Br3 Cl3 Cs2 Pb2 (space group Cm, no. 8) was studied in PBEsol, where its average volume per atom equals 35.1 Å³/atom.
As2 S3 Sb2 Se3 (space group R3m, no. 160) was studied in LDA, where its average volume per atom equals 22.2 Å³/atom.
As2 Ti1 Zr1 (space group P-6m2, no. 187) was studied in r²SCAN+rVV10, where its average volume per atom equals 18.8 Å³/atom.
O5 Sr4 Zn1 (space group I4, no. 79) was studied in PBEsol, where its average volume per atom equals 15.6 Å³/atom.
Nb2 S5 (space group C2/c, no. 15) was studied in PBEsol, where its average volume per atom equals 20.4 Å³/atom.
As6 B1 Ga1 In4 (space group Cm, no. 8) was studied in r2SCAN, where its average volume per atom equals 24.8 Å³/atom.
Within PBEsol, Al1 N1 O2 Zn2 (space group Cmc21, no. 36) is found to have an average volume per atom of 11.3 Å³/atom.
Within r2SCAN, BaFeO3 (space group Pm-3m) (-0.75% biaxial strain in the (001) plane) is found to have an average volume per atom of 12.1 Å³/atom. Experimentally, unstrained BaFeO3 (R3m) has a volume of 13.08 Å³/atom (293 K, diffraction).
Within vdW-DF2, Ga1 In2 Te3 (space group P-3m1, no. 164) (under biaxial strain of -2% in the (0001) plane) is found to have an average volume per atom of 33.5 Å³/atom.
GeSi3 (space group P3m1) was studied in r2SCAN, where its average volume per atom equals 20.7 Å³/atom.
Within r2SCAN, η-AuSn4 (space group Ccce, no. 68) (-0.8% [100] uniaxial strain) is found to have an average volume per atom of 25.4 Å³/atom. Measurements on unstrained AuSn4 (Aea2) find a volume of 24.84 Å³/atom (diffraction).
Within LDA, Na1 Pt2 Se3 (space group R-3m, no. 166) is found to have an average volume per atom of 21.8 Å³/atom.
CsKLi2O2 (space group Cm) was studied in MACE-MPA-0 (machine-learned potential), where its average volume per atom equals 19.0 Å³/atom.
C1 Hf1 Nb1 (space group R3m, no. 160) was studied in PET-OMAD-S (machine-learned potential), where its average volume per atom equals 14.9 Å³/atom.
Within PBEsol, At1 H2 Na3 (space group I4/mmm, no. 139) is found to have an average volume per atom of 20.7 Å³/atom.
Au1 N1 Sr6 (space group C2/m, no. 12) was studied in HSE06, where its average volume per atom equals 40.2 Å³/atom.
Within r2SCAN, Rh1 Sr1 Zn1 (space group Imma, no. 74) is found to have an average volume per atom of 19.6 Å³/atom.
N1 Ta1 W1 (space group P4/nmm, no. 129) was studied in PET-OMAD-S (machine-learned potential), where its average volume per atom equals 12.3 Å³/atom.
α-PbO2-type germanium dioxide (space group Pbcn, no. 60) was studied in r2SCAN, where its average volume per atom equals 9.1 Å³/atom. Experimentally, GeO2 (P42/mnm) has a volume of 9.26 Å³/atom (diffraction).
Within r2SCAN, B11 TiCu (under biaxial strain of -2.4% in the (100) plane) is found to have an average volume per atom of 13.8 Å³/atom. In experiments on unstrained TiCu (P4/nmm), the volume is 14.22 Å³/atom (diffraction).
Within r2SCAN, Ta2Si (space group I4/mcm) is found to have an average volume per atom of 16.0 Å³/atom.
Within HSE06, Ag2 Au1 In1 (space group F222, no. 22) is found to have an average volume per atom of 18.6 Å³/atom.
Within HSE06, Au4 V1 (space group Fmmm, no. 69) is found to have an average volume per atom of 16.6 Å³/atom.
Within r2SCAN, Al1 As3 B3 Sb1 (space group Pm, no. 6) is found to have an average volume per atom of 17.0 Å³/atom.